Computed values

| Compound | Symmetry | System | Method | Remark | Result | measured |
|---|---|---|---|---|---|---|
| AlCu intermetallic | #166 | neutral C in an interstitial position, 32-atom supercell, Al-rich conditions | PET-MAD-S 1.6 (machine-learned potential) | - | formation enthalpy 1.78 eV | - |
| ordered AlIn0.5Ga0.5O3 | #164 | (10-10) surface plane, 8.2 Å thick film | DFT-LDA | - | calculated E_g^dir 1.835 eV | - |
| Cu5Zn intermetallic | #164 | - | BLYP | - | electronic DOS in a window of about ±0.2 eV centered on the Fermi energy 0.282 states/eV per atom | - |
| ordered PdPtCd4Mg1.5Zn0.5 | #42 | - | DFT (PBE) | - | enthalpy of formation -0.25 eV per atom | - |
| ordered Ge0.5Si0.5O2 | #20 | - | DFT (PBEsol) | - | enthalpy of formation -2.24 eV per atom | - |
| Ni2Cu3 | C2/m | (001) surface, 10.6 Å film | DFT (PBEsol) | - | γ_surf 2.59 J/m2 | - |
| Si4C3Ge | #115 | B replacing C (site 2 of 2), 1/12 substitution | DFT (PBEsol) | - | substitution energy 0.15 eV | - |
| GdPtBi intermetallic | #216 | neutral native Bi interstitial, supercell of 24 atoms | DFT (PBE) | - | greatest distance moved by any host atom 0.166 Å | - |
| rock-salt TiC | - | (110) surface plane, 15.3 Å thick film | DFT (PBEsol) | - | WF 3.99 eV | work function 3.7 eV ((110) face) |
| Ga4Bi3Sb (gallium bismuth antimonide) | #107 | - | DFT-LDA | - | electronic DOS in a window of about ±0.4 eV centered on the Fermi energy 0.343 states/eV per atom | - |
| FeN (iron nitride) | #119 | Se replacing N, 6.25% Se doping, +2.4% biaxial strain in the (001) plane | DFT (PBEsol) | - | unit-cell parameter a 3.032 Å; unit-cell parameter c 4.158 Å; ⟨d⟩ from the doped site to its 4 NNs 2.258 Å; volume change per atom 2.770 % | - |
| B2 CsCl | - | (110) surface plane, 8.6 Å thick film | HSE06@PBE | - | calculated E_g^dir 5.557 eV | bulk CsCl (CsCl type, Pm-3m): band gap 8.3 eV (mostly low-temperature values) |
| ordered Sn0.5Si0.5O2 | #113 | neutral Sn antisite on the Si site, 24-atom cell, chemical potentials of the pure elements | DFT (PBEsol) | - | formation enthalpy 3.65 eV | - |
| CdCl2 (cadmium chloride) | #166 | nanosheet, 5L | PBEsol+D3(BJ) | - | E_vac − E_VBM 7.91 eV | - |
| Au5Ag | - | (110) film, about 8 Å thick ({210} on the underlying cubic axes), with Pt for the outermost Au | DFT (PBEsol) | - | WF 5.33 eV | - |
| TaMoSe4 (tantalum molybdenum selenide) | #8 | nanosheet, layer count 1 | DFT-LDA | - | WF 5.77 eV | - |
| ordered Mg0.25Zn0.75S | #156 | (11-20) surface plane, 3.8 Å thick film | HSE06@PBE | - | calculated E_g^dir 4.359 eV | Mg0.25Zn0.75S (alloy, P63mc): band gap 3.95 eV (film, 300 K, optical transmission) |
| Ge2BiSb3Te8 | #8 | nanosheet, 2L | rev-vdW-DF2 | - | average nearest-neighbor distance 2.970 Å; vertical distance between the top and bottom atoms 25.18 Å; avg. interlayer spacing 14.03 Å | - |
| Mo6PtAl intermetallic | #200 | - | DFT (PBE) | - | electronic DOS in a window of about ±0.4 eV centered on the Fermi energy 0.687 states/eV per atom | - |
| Ga3P2N | #9 | - | HSE06@PBE | - | calculated bandgap 1.74 eV | - |
| TiSiO4 | Cmmm | (100) surface, 6.3 Å film | DFT-LDA | - | calculated E_g^dir 3.452 eV | - |
| ZrTaW2Si8 (zirconium tantalum tungsten silicide) | #21 | - | DFT (PBEsol) | - | unit-cell parameter a 8.410 Å; cell length b 8.613 Å; unit-cell parameter c 4.737 Å; calculated density 8.368 g/cm3; average nearest-neighbor distance 2.527 Å; mean nearest-neighbour (NN) distance of tungsten for a coordination number of 14 2.851 Å | - |
| TiNbCo4 intermetallic | #216 | neutral Nb vacancy, supercell of 24 atoms | DFT (PBEsol) | - | mean outward relaxation of the nearest neighbours around the defect -0.054 Å; greatest distance moved by any host atom 0.353 Å | - |
| sulphotsumoite (Bi3Te2S) | - | B replacing S, doped with 25% boron | DFT (r2SCAN) | doubtful | total spin moment m_s of the cell 0.389 Bohr magnetons; max. atomic spin moment m_s 0.062 Bohr magnetons | - |
| Mn3Pd2Au intermetallic | #65 | (010) surface plane, 6.0 Å thick film | DFT (PBE) | - | WF 4.18 eV | - |
| ordered YSc0.5Ga0.5AlN3 | #5 | - | DFT (PBEsol) | - | mean nearest-neighbour (NN) distance of scandium for a coordination number of 6 2.247 Å; mean nearest-neighbour (NN) distance of gallium for a coordination number of 6 2.238 Å | - |
| LaYNb2O8 | C2 | neutral La-on-Nb antisite (site 2 of 2), 24-atom cell | DFT (PBE) | - | mean outward relaxation of the nearest neighbours around the defect 0.416 Å; greatest distance moved by any host atom 0.523 Å | - |
| B2AsSb | #160 | (11-20) surface plane, 7.2 Å thick film | HSE06@PBE | - | calculated E_g^dir 1.598 eV | - |
| ordered InTe0.5Se0.5 | #8 | nanosheet, layer count 1 | HSE06@PBE | - | calculated bandgap 2.09 eV | - |
| GaAlNAs | P3m1 | neutral Al interstitial, 36-atom cell | DFT (PBE) | - | greatest distance moved by any host atom 1.446 Å | - |
| zinc-blende ZnSe | - | (110) surface plane, 8.0 Å thick film | DFT (r2SCAN) | - | calculated bandgap 2.43 eV | bulk ZnSe (F-43m): band gap 2.82 eV |
| TaNbCN | R3m | - | DFT (PBEsol) | - | enthalpy of formation -0.95 eV per atom | - |